Computed values

r2SCAN meta-GGA predicts that NbZr₄Si₄ (No. 62) has a volume of 18 Å^3/atom. r2SCAN meta-GGA predicts that V2ReB2 (Pmmn) has a volume of 10 Å^3/atom. r2SCAN meta-GGA gives InPt (No. 194) a volume of 20 Å^3/atom. r2SCAN meta-GGA predicts that CaMgC₂O₆ (No. 58) has a volume of 11 Å^3/atom. When CaMgC2O6 (R-3) is measured, the volume is 10.67 Å³/atom (297 K, diffraction). DFT (PBEsol) gives In₂Ir₂Sc₃Dy₅ (No. 216) a volume of 24 Å^3/atom. DFT (PBEsol) gives Al₂Ni₃Te₂ (No. 166) a volume of 17 Å^3/atom. r2SCAN meta-GGA predicts that Sc₃Lu₃Gd₁₀O₂₄ (No. 2) has a volume of 15 Å^3/atom. r2SCAN+rVV10 predicts that Al₂BaTe₄ (No. 66) has a volume of 35 Å^3/atom. Experiment gives Al2BaTe4 (P4/nbm) a volume of 34.77 Å³/atom (diffraction).